Q: What does EAM (force field) give for Al [Im-3m]?
A: The volume per atom is 17 Å³/atom.
As measured, Al (Fm-3m) has a volume of 16.41 Å³/atom (diffraction).

Q: What does rev-vdW-DF2 give for tungsten sulfide selenide (WSeS) [P-6m2, hexagonal]?
A: The volume per atom is 20 Å³/atom.

Q: What does DFT (PBE) give for Na4SnS4 [P-421c]?
A: The volume per atom is 25 Å³/atom.

Q: What does PET-OMAD-S (machine-learned potential) give for iridium platinum silicide (IrPtSi2) [P21/m, monoclinic]?
A: The volume per atom is 14 Å³/atom.

Q: What does DFT-LDA give for Cu4TiS4 [I-42m] (at 20 GPa)?
A: The volume per atom is 14 Å³/atom.

Task: estimate the MACE-MPA-0 (machine-learned potential) result for intermetallic CoAgCu2 [C2/m, monoclinic].
Answer: volume per atom 13 Å³/atom

Q: What does DFT-LDA give for Hg4SSeTe2 [P-42m]?
A: The volume per atom is 30 Å³/atom.

Q: What does DFT (PBE) give for ZnSnPAs [I212121] (-2% biaxial strain in the (001) plane)?
A: The volume per atom is 24 Å³/atom.

Q: What does PBE+D3(BJ) give for NiSbTe4 [P2/m]?
A: The volume per atom is 26 Å³/atom.

Q: What does GFN1-xTB (tight binding) give for wurtzite GaN [P63mc] (+0.5% uniaxial strain along [11-20])?
A: The volume per atom is 13 Å³/atom.
As measured, unstrained GaN (P63mc) has a volume of 11.52 Å³/atom (diffraction).

Task: estimate the optB88-vdW result for titanium tungsten arsenide (TiWAs2) [Imm2, orthorhombic] ((010) biaxial strain, ε = -0.5%).
Answer: volume per atom 17 Å³/atom

Q: What does DFT (PBEsol) give for AgCuAl2 [Fm-3m]?
A: The volume per atom is 15 Å³/atom.